DFT results

Cd2ZnSe3 (space group Cc) / DD-PBE0 / calculated band gap 1.63 eV [measured: Cd2ZnSe3 (alloy, P63mc): band gap = 1.99 eV (295 K, photoluminescence)]
MgSnO2 (space group I4mm), +1% biaxial strain parallel to (100), zero out-of-plane strain / LDA / calculated band gap 1.80 eV
orthorhombic BaNi2P4 / HSE06 / calculated band gap 0.00 eV
Zr4O (space group Pm-3m) / TM / calculated band gap 0.00 eV
Ba2YAg5S6 (space group C2/m) / r2SCAN / calculated band gap 1.63 eV
LiVCoAl (space group F-43m), under biaxial strain of -2.4% in the (001) plane / B1WC / calculated band gap 0.80 eV
KNaCu2Se2 (space group P-3m1), -3% biaxial strain in the (0001) plane / r2SCAN / calculated band gap 0.58 eV
Sr2P2O2S3 (space group C2/m) / HSE06 / calculated band gap 1.56 eV
Ga3BP4 (space group P-4m2) / optB86b-vdW / calculated band gap 0.68 eV
TaMoCSe2 (space group P3m1) / HSE06+D3(BJ) / calculated band gap 0.00 eV
LaLuScAg3 (space group I4/mmm) / HISS / calculated band gap 0.00 eV
Ca2SnSe2S (space group Imm2), under biaxial strain of +0.75% in the (001) plane / TPSSh / calculated band gap 1.83 eV